Formula & Space group & Method & Volume [Å³ per atom] & observed \\
\hline
CaGaN & P4/nmm, tetragonal & r²SCAN & 15.9 & volume = 16.05 Å³/atom (diffraction) \\
Ta$_{2}$WNi$_{2}$B & Cmcm, orthorhombic & PBE & 13.1 & - \\
AgSbS$_{2}$ & Fdd2, orthorhombic & r2SCAN+rVV10 & 21.6 & AgSbS2 (C2/c): volume = 23.17 Å³/atom (diffraction) \\
Rb$_{2}$CoO$_{3}$ & Cmcm, orthorhombic & r2SCAN+rVV10 & 16.2 & - \\
Cs$_{2}$C$_{7}$N$_{10}$ & P1, triclinic & r²SCAN & 17.7 & - \\
TlBa$_{2}$TaO$_{6}$ & I4/m, tetragonal & r²SCAN & 14.9 & - \\
Ca$_{4}$CoO$_{5}$ & R$\bar{3}$m, rhombohedral & r2SCAN+rVV10 & 12.6 & - \\
FeVO$_{3}$F & Cc, monoclinic & r2SCAN+U & 10.6 & - \\
vacancy-ordered layered perovskite Cs$_{3}$Bi$_{2}$Br$_{9}$ & - & r2SCAN+rVV10 & 37.8 & volume = 38.79 Å³/atom (diffraction) \\
Li$_{3}$Ni$_{2}$N$_{2}$ & Pmm2, orthorhombic & r²SCAN & 12.0 & - \\
HgTe & C2/c, monoclinic & r²SCAN & 33.5 & HgTe (F-43m): volume = 33.50 Å³/atom (diffraction) \\
ScZrPt$_{2}$ & Fm$\bar{3}$m, cubic & PBE & 18.5 & - \\
LiHf$_{2}$AsS$_{3}$ & P$\bar{1}$, triclinic & r²SCAN & 21.4 & - \\
Tl$_{2}$WO$_{4}$ & I$\bar{4}$2d, tetragonal & PBE & 24.8 & - \\
ZrP$_{2}$O$_{7}$ & R$\bar{3}$, rhombohedral & r2SCAN+U & 16.0 & ZrP2O7 (Pbca): volume = 14.01 Å³/atom (diffraction) \\
SrCaSiO$_{4}$ & Pnma, orthorhombic & r²SCAN & 14.9 & SrCaSiO4 (Pna21): volume = 13.21 Å³/atom (diffraction) \\
Ni$_{3}$Pd & R$\bar{3}$m, rhombohedral & r²SCAN & 11.8 & - \\
ZrMnH3 & Cmcm & PBE & 8.2 & - \\
BaZn$_{2}$Sn$_{2}$ & P4/nmm, tetragonal & r²SCAN & 25.6 & volume = 24.92 Å³/atom (diffraction) \\
LiRuZn$_{2}$ & Fm$\bar{3}$m, cubic & r²SCAN & 13.2 & - \\
LiBO$_{2}$ & R$\bar{3}$, rhombohedral & r²SCAN & 9.7 & LiBO2 (P21/c): volume = 9.26 Å³/atom (diffraction) \\
CsLaHf$_{2}$O$_{6}$ & Pmc2$_{1}$, orthorhombic & r²SCAN & 14.3 & - \\
Li2CaZrO4 & I-4m2 & HSE06 & 11.9 & - \\
L12 MnPd$_{3}$ & Pm$\bar{3}$m, cubic & r²SCAN & 14.8 & MnPd3 (I4/mmm): volume = 14.83 Å³/atom (diffraction) \\